First-principles data

We ran GW (G0W0 from PBEsol) on wurtzite indium phosphide (P6$_3$mc) (ε_[1$\bar{1}$00] = -1.6%, uniaxial) and found that its theoretical bandgap is 1.2 eV. As measured, InP (P63mc) has a band gap of 1.42 eV (nanostructure, 300 K, photoluminescence). When W$_3$CsO$_9$ (P6/mmm) (P = 10 GPa) is calculated with DFT (PBEsol), the theoretical bandgap is 0.0 eV. When Li2Si (R-3m) (-3% uniaxial strain along [0001]) is calculated with PBE+D2, the theoretical bandgap is 0.0 eV. We ran DFT (PBEsol) on MgZnO2 (Cm) (-3% uniaxial strain along [100], other dimensions held) and found that its theoretical bandgap is 1.9 eV. Measurements on MgZnO2 (alloy, P63mc) find a band gap of 4.5 eV (film).